CoFeNiPt (P4/mmm) by DFT-PBEsol → near-Fermi-level density of states (DOS, window half-width ≈ 0.4 eV) 0.855 states/eV per atom, spin polarization near E_F -42.02 %, largest atomic spin magnetic moment 2.858 μ_B
B2CdLi (P-6m2), 1 + 1 superlattice by WC → near-Fermi-level density of states (DOS, window half-width ≈ 0.4 eV) 0.247 states/eV per atom
CoPd (P-6m2), 1 + 1 superlattice by DFT-PBE → near-Fermi-level density of states (DOS, window half-width ≈ 0.4 eV) 1.144 states/eV per atom, spin polarization near E_F -72.84 %, largest atomic spin magnetic moment 1.976 μ_B [observed: Co0.5Pd0.5 (alloy, Fm-3m): ordered moment = 1.97 μB (for Co, magnetic diffuse neutron scattering)]
CCr4N3 (Cmmm) by DFT-PBEsol (remark: not the ground state) → near-Fermi-level density of states (DOS, window half-width ≈ 0.4 eV) 0.881 states/eV per atom, spin polarization near E_F 40.74 %, largest atomic spin magnetic moment 1.810 μ_B
C4HfNb2Ta (P-6m2), 2 + 2 superlattice by DFT-PBE → near-Fermi-level density of states (DOS, window half-width ≈ 0.4 eV) 0.342 states/eV per atom
Hf2Zr2H7O (Cmm2), 1 + 1 superlattice by DFT-PBEsol (remark: doubtful) → near-Fermi-level density of states (DOS, window half-width ≈ 0.4 eV) 0.290 states/eV per atom
Pt4S3Se4Te (P3m1) by DFT (LDA) → near-Fermi-level density of states (DOS, window half-width ≈ 0.4 eV) 0.531 states/eV per atom
TaNbCS (Imm2) by rVV10 (remark: doubtful: the average over energy may be far from the value at the Fermi level itself, and can even change the other way) → near-Fermi-level density of states (DOS, window half-width ≈ 0.4 eV) 0.178 states/eV per atom
ordered CdTe0.5Se0.5 (C2/m) by PW91 (remark: doubtful) → near-Fermi-level density of states (DOS, window half-width ≈ 0.4 eV) 0.207 states/eV per atom
NTaW (R3m), 1 + 1 superlattice by r2SCAN+rVV10 → near-Fermi-level density of states (DOS, window half-width ≈ 0.4 eV) 0.441 states/eV per atom
HfN3VZr (P3m1) by DFT-PBEsol (remark: doubtful) → near-Fermi-level density of states (DOS, window half-width ≈ 0.4 eV) 0.541 states/eV per atom
BaLaSi4 (P6/mmm) by AM05 → near-Fermi-level density of states (DOS, window half-width ≈ 0.4 eV) 0.573 states/eV per atom
Ag2PdSn (Pmn21) by DFT (r2SCAN) → near-Fermi-level density of states (DOS, window half-width ≈ 0.4 eV) 0.328 states/eV per atom
MoNbNi6 (P21/m), 2 + 2 superlattice by PW91 → near-Fermi-level density of states (DOS, window half-width ≈ 0.4 eV) 0.787 states/eV per atom
γ-MoNi3 by DFT-PBEsol → near-Fermi-level density of states (DOS, window half-width ≈ 0.4 eV) 0.793 states/eV per atom
CNNbZr (P4/nmm), 2 + 2 superlattice by DFT-PBE → near-Fermi-level density of states (DOS, window half-width ≈ 0.4 eV) 0.354 states/eV per atom